First-principles data

We ran PET-OMat-S (machine-learned potential) on InMnGaF6 in P312, No. 149 (biaxial ε∥ = +3%, (0001) plane) and found that its volume per atom is 18 Å^3/atom.

We ran PBEsol+SOC on Ti2LiSb3 in P-4m2, No. 115 (at the lattice parameters of Ti2ZnSb3) and found that its density of electronic states g(E) within roughly 0.2 eV on either side of the Fermi level is 0.784 states/eV per atom.

We ran PET-OMat-S (machine-learned potential) on La3ZnN3 in P4/mmm and found that its lowest optical phonon frequency at Γ (imaginary shown as negative) is 83.28 cm^-1.

When Zr6PtBiSb in P-6 is calculated with OFR2, the density of electronic states g(E) within roughly 0.4 eV on either side of the Fermi level is 0.719 states/eV per atom and the mixing enthalpy with respect to P-62m Zr6PtSb2 and P-62m Zr6PtBi2 is -0.916 meV/atom.

When Ta2V3W in R-3m, No. 166 is calculated with SevenNet-0 (machine-learned potential), the lowest optical phonon frequency at Γ (imaginary shown as negative) is 64.87 cm^-1.

We ran revTPSS on NiAs-type PtSn in P63/mmc, No. 194 (biaxial ε∥ = -0.75%, (0001) plane) and found that its theoretical VBM–CBM gap is 0.0 eV. Experimentally, unstrained PtSn (B8_1, P63/mmc) has a band gap of 0 eV (a metal, no gap).

When TiSn3C4 in P3m1, No. 156 is calculated with r²SCAN, the theoretical VBM–CBM gap is 1.0 eV.

When Au3Zn in Pm-3m, No. 221 is calculated with r²SCAN, the volume per atom is 17 Å^3/atom. As measured, Au3Zn (Cmce) has a volume of 16.26 Å³/atom (diffraction).